Computed values

Na4Cu3FeO8 (#12) was studied in r2SCAN+U, where its volume equals 10.9 Å³/atom. Mn2CrO4 (#15) was studied in r²SCAN, where its volume equals 10.8 Å³/atom. BiInS4 (P2/m) was studied in r2SCAN+rVV10, where its volume equals 23.3 Å³/atom. Cu2MgSiSe2S2 (#5) was studied in r2SCANh, where its volume equals 20.2 Å³/atom. Within r²SCAN, Pd3Zn10 (#8) is found to have a volume of 14.2 Å³/atom. Within r2SCAN+rVV10, rhombohedral BiAlO3 is found to have a volume of 11.0 Å³/atom. Within r²SCAN, CoRu3 (Pm-3m) is found to have a volume of 12.8 Å³/atom. Within r2SCAN+U, RbGdW2O8 (C2/c) is found to have a volume of 13.6 Å³/atom. In the lab, it shows a volume of 13.53 Å³/atom (293 K, diffraction).